Calculated properties

YbAgGe (P-62m) was studied in rev-vdW-DF2, where its elastic constant C33 equals 100 GPa, its elastic constant C44 equals 51.0 GPa and its elastic constant C66 equals 30.4 GPa. Experiment gives it a C33 of 39.7 GPa (ZrNiAl type, single crystal, 4.2 K, ultrasonic phase comparison), a C44 of 34.4 GPa (single crystal, 4.2 K, zero magnetic field, ultrasonic phase comparison) and a C66 of 25 GPa (hexagonal, single crystal, 4.2 K, zero field, ultrasonic phase comparison).
Within DFT (LDA), AgBiP2Se6 (R-3) is found to have a computed energy gap of 1.09 eV. Experimentally, it has a band gap of 1.4 eV (powder, 295 K, diffuse reflectance).
Within optB88-vdW, MoBr3 (Pmmn) is found to have a spin magnetic moment of Mo of 1.56 μB.
Within BEEF-vdW, monoclinic ThC2 is found to have a length of lattice vector a of 6.761 Å, a b-axis lattice constant of 4.267 Å, a lattice constant c of 6.742 Å and a β of 103.53 °. Measurements on ThC2 (C2/c) find a = 6.691, b = 4.231, c = 6.744 Å (monoclinic C2/c, powder, on the paper's own axes).
GdFeO3-type BaZrS3 was studied in RPBE, where its length of lattice vector a equals 7.229 Å, its b-axis lattice constant equals 10.123 Å and its lattice constant c equals 7.108 Å. In experiments on it, a = 7.056, b = 9.962, c = 6.996 Å (distorted perovskite (GdFeO3 type), single crystal, 100 K, Pnma setting, single-crystal X-ray diffraction, on the paper's own axes).
Within PBE0, 1T-VSe2 (P-3m1) is found to have a net magnetic moment μ of 0.33 μB/atom.
BaHo2ZnO5 (Pnma) was studied in r2SCAN0, where its formation energy from the elements equals -3.24 eV per atom.
marcasite-type FeSe2 (Pnnm) was studied in RPBE, where its computed energy gap equals 0.36 eV. In the lab, FeSe2 (Pnnm) shows a band gap of 1.0 eV (orthorhombic).